Computed values

DFT-LDA gives Mo<sub>2</sub>PtAg in #25 (uniaxially strained by -2.4% along [010]) a cell parameter a of 2.711 Å, a length of lattice vector b of 4.378 Å, a length of lattice vector c of 5.001 Å, a D<sub>calc</sub> of 13.85 g/cm3, a mean nearest-neighbour distance of 2.675 Å and a min. Ag–1NN distance of 2.687 Å.
DFT (PBE) predicts that Cs3Bi7Se12 in Cm (+2% uniaxial strain along [100]) has a calculated lowest direct bandgap of 0.617 eV.
r2SCAN meta-GGA predicts that TaNbN<sub>2</sub> in #187 (uniaxially strained by +1.2% along [1-100]) has an electronic density of states near the Fermi level (within about 0.2 eV) of 0.043 states/eV per atom.
optB88-vdW predicts that Hf<sub>2</sub>ZrSnS<sub>8</sub> in #121 has a calculated bandgap of 1.03 eV.
DFT (PBE) gives 8H-silicon carbide in #186 (+1% strain along [1-100], no Poisson relaxation) a mean nearest-neighbour distance of 1.900 Å, a min. C–1NN distance of 1.900 Å and a longest C–neighbour distance in the first coordination sphere of 1.909 Å.
PBE+D3(BJ) predicts that InCaNH2 in P-6m2 has a V/N of 19.4 Å^3/atom.
PET-OMat-S (machine-learned potential) predicts that a sheet of InGaSe<sub>2</sub> (+1.2% equibiaxial in-plane strain) has a strain energy E<sub>s</sub> of 2.132 meV/atom and an average in-plane stress (tensile positive) of 0.821 N/m.
When AuBe (P213) is measured, the volume is 12.71 Å³/atom (diffraction). PET-MAD-S 1.6 (machine-learned potential) predicts that AuBe in #221 has a V/N of 13.0 Å^3/atom.
DFT (PBE) gives WMo<sub>7</sub>N<sub>8</sub> in #10 (uniaxially strained by +2% along [100]) a V/N of 10.2 Å^3/atom.
GFN1-xTB (tight binding) predicts that beta-tin silicon (+4.5% strain along [110], no Poisson relaxation) has an electronic density of states near the Fermi level (within about 0.2 eV) of 0.555 states/eV per atom, a ⟨v<sub>F</sub>⟩ of 8.033 10⁵ m/s, a strain energy E<sub>s</sub> of 23.18 meV/atom and an applied uniaxial stress (σ > 0 for tension) of 9.360 GPa.
rev-vdW-DF2 gives B1 lithium hydride a calculated bandgap of 3.11 eV.
DFT (PBE) gives Y<sub>2</sub>Co<sub>2</sub>O<sub>3</sub>S<sub>3</sub> in #115 a magnetic moment per atom of 0.14 μB per atom.
DFT (PBEsol) predicts that a sheet of BiSbTe<sub>3</sub> (+1.6% equibiaxial in-plane strain) has a calculated bandgap of 0.59 eV.
DFT (PBE) gives NbAlN<sub>2</sub> in #164 (-1.2% biaxial strain parallel to (0001)) a strain component in the direction normal to (0001) of 0.363 %.
When MgFe2O4 (spinel, Fd-3m) is measured, the ordered moment is 3.89 μB (for Fe, Fe3+ on tetrahedral A site, 14 mol% Mg on A sites, neutron diffraction). SCAN predicts that MgFe2O4 in I41/amd has a max. atomic spin moment m<sub>s</sub> of 4.112 Bohr magnetons.
GLLB-SC gives HfGeSi<sub>2</sub>O<sub>8</sub> in #156 (external pressure of 4.5 GPa) an electron effective mass m* of 0.72 m_e.